First-principles data

Calculations on the (110) surface plane of CsPSSe2 (Immm) (17.0 Å thick film) with HSE yield a calculated electronic band gap of 2.52 eV. With HISS, we obtain for the (11-20) surface plane of InAl3PAs3 (R3m) (10.1 Å thick film) a calculated electronic band gap of 1.81 eV. With HISS+SOC, we obtain for the (11-20) surface plane of iridium trifluoride (R-3c) (7.4 Å thick film) a calculated electronic band gap of 3.15 eV. Calculations on the (11-20) surface plane of Cd2Hg2STe3 (R3m) (6.7 Å thick film) with HSE yield a calculated electronic band gap of 1.70 eV. With HSE, we obtain for the (001) surface plane of gold oxide Au3O4 (P2_1/c) (8.1 Å thick film) a calculated electronic band gap of 0.00 eV. Calculations on the (10-10) surface of SrZnO2 (P3121) (16.3 Å film) with r²SCAN+D3(BJ) yield a calculated electronic band gap of 2.50 eV. As measured, SrZnO2 (Pnma) has a band gap of 3.95 eV (nanostructure, optical absorption edge). Calculations on intermetallic Ca2PtCuAl4 (Pm) with HSE yield a calculated electronic band gap of 0.00 eV. Calculations on V2MoRu3 (P4/mmm) with HSE yield a calculated electronic band gap of 0.00 eV. With HSE, we obtain for the zirconium telluride Zr2Te (C2/m) a calculated electronic band gap of 0.00 eV. With r²SCAN+rVV10, we obtain for intermetallic Mo2RhNi (I4/mmm) a calculated electronic band gap of 0.00 eV. Calculations on the cadmium boride CdB2 (P6/mmm) with WC yield a calculated electronic band gap of 0.00 eV. Calculations on the (100) surface plane of CaNi2SiAs (I4mm) (4.0 Å thick film) with GGA-PBEsol yield a calculated electronic band gap of 0.00 eV. Calculations on the (100) surface plane of beryllium zinc telluride BeZn3Te4 (I-42m) (11.9 Å thick film) with HSE yield a calculated electronic band gap of 1.79 eV. With optB88-vdW, we obtain for the (110) surface plane of intermetallic TiIrZn2 (F-43m) (10.8 Å thick film) a calculated electronic band gap of 0.00 eV. With HSE, we obtain for the magnesium zinc nickel oxide Mg2ZnNiO4 (Cmmm) (remark: not the ground state) a calculated electronic band gap of 3.66 eV. Calculations on potassium phosphide (P6_3/mmc) with GGA-PBEsol yield a calculated electronic band gap of 0.25 eV.